Simulation summary

Experimentally, unstrained AlPO4 (P3221) has a volume of 12.88 Å³/atom (298 K, diffraction). LDA predicts that AlPO₄ (space group P2₁) (ε_biax = -2.4% in the (001) plane) has a V/N of 13.7 Å³/atom.
LDA predicts that NbP (space group Pnma) has a V/N of 15.7 Å³/atom.
As measured, unstrained BN (F-43m) has a volume of 5.91 Å³/atom (diffraction). GGA-PBEsol gives w-BN (ε_biax = +1% in the (11-20) plane) a V/N of 6.0 Å³/atom.
MACE-MPA-0 (machine-learned potential) gives Nb₃HfCN₂ (space group Imm2) a V/N of 12.5 Å³/atom.
PET-MAD-S 1.6 (machine-learned potential) predicts that PtPdGe₂ (space group Pmn2₁) has a V/N of 16.3 Å³/atom.
PET-OMat-S+D3(BJ) (machine-learned potential) predicts that TiZrMgO₅ (space group Cmc2₁) (P = 2 GPa) has a V/N of 12.3 Å³/atom.
GGA-PBEsol gives IrBa (space group P6₃/mmc) a V/N of 29.1 Å³/atom.
LDA predicts that Ca₂NF (space group I4₁/amd) has a V/N of 14.5 Å³/atom.